crystal	space group	system	experiment	functional	remark	atomic volume [Å3/atom]
Ga7P2As3Sb2	Cm	-	-	r2SCAN+rVV10	-	23.4
TaRuCoNi	Pmmm	-	-	AM05	-	12.6
InIr2Ca2	Immm, orthorhombic	-	-	DFT (r2SCAN)	-	22.1
B1 gallium mononitride	-	-	GaN (P63mc): volume = 11.52 Å³/atom (diffraction)	r2SCAN+rVV10	-	9.3
Ga4In3PAs6	R3m, rhombohedral	-	-	DFT (r2SCAN)	-	24.8
tetragonal IrTi	-	+1.6% uniaxial deformation along [110]	unstrained IrTi (P4/mmm): volume = 15.21 Å³/atom (diffraction)	SevenNet-0 (machine-learned potential)	-	15.2
CsMnBr3	P63/mmc	-	volume = 32.76 Å³/atom (diffraction)	PBEsol+U	not the ground state	32.3
gamma-molybdenum monocarbide	-	-0.75% (0001) biaxial strain	-	DFT (LDA)	-	9.9
BiCoNb3	P2_1/m, monoclinic	-	-	PET-OMat-S (machine-learned potential)	-	18.9
CaZrN2	P4/nmm	-	-	DFT (PBEsol)	-	15.8
Sn4ZnAlIn4Mg2	I222, orthorhombic	-1.5% (010) biaxial strain	-	hybrid DFT (HSE06)	-	24.5
C6H2B2Cl2O4	P-1, triclinic	external pressure of 2 GPa	C6H2B2Cl2O4 (P-1) at ambient pressure: volume = 13.04 Å³/atom (100 K, diffraction)	r2SCAN+D3(BJ)-ATM	-	11.4
SrAg3Al2	P6/mmm	+3% uniaxial strain along [0001]	-	r2SCAN+rVV10	-	20.6
GaCu2AuMg4	R-3m, rhombohedral	-	-	HSEsol	-	16.4
NiCo8MoTa2	P3m1, trigonal	-	-	PET-OMat-S (machine-learned potential)	-	12.1
SnCaC2O6	R-3, rhombohedral	-	-	MACE-MPA-0 (machine-learned potential)	-	13.6
NiV2Ta3	Cmmm, orthorhombic	-	-	MACE-MPA-0 (machine-learned potential)	-	15.3
In3NAs2	Imm2, orthorhombic	-	-	MACE-MPA-0 (machine-learned potential)	-	24.1
Pt3Ta	Fm-3m, cubic	-	Pt3Ta (Pmmn): volume = 15.39 Å³/atom (diffraction)	EAM (force field)	-	16.8
MgSr3Ba4Ge4	Pm, monoclinic	-	-	DFT (PBEsol)	-	33.1
In4CuNi7	P-6m2, hexagonal	-	-	DFT (r2SCAN)	-	13.8
CaBeO2	I-42d, tetragonal	-	-	revTPSS	-	10.3
C2H6N4Se2	P21/c	+0.5% biaxial strain in the (001) plane	-	r2SCAN+D3(BJ)	-	11.3
Nb3TaN4	C2/c, monoclinic	-	-	DFT (PBEsol)	-	10.4
AlAgU	P6_3/mmc, hexagonal	-	-	DFT (PBEsol)	-	18.9
LaNiO2	P4/mmm	-	-	DFT (PBEsol)	doubtful	12.6
ZnHg5STe5	P3m1, trigonal	-	-	DFT (LDA)	-	31.2
Cu4SmLaMg2	P-6m2, hexagonal	+0.5% uniaxial deformation along [0001]	-	MACE-MPA-0 (machine-learned potential)	-	20.6
Al2CuMo	P4/mmm, tetragonal	+2.4% (100) biaxial strain	-	DFT (PBEsol)	-	14.0
Cs2HfF4Cl2	C2/m	-	-	DFT (LDA)	-	21.8
Mg2TaO3	P-3m1	-	-	rSCAN	-	9.6
K4InBrCl4	Cm	+2.4% biaxial strain in the (001) plane	-	CHGNet 0.3.0 (machine-learned potential)	-	34.5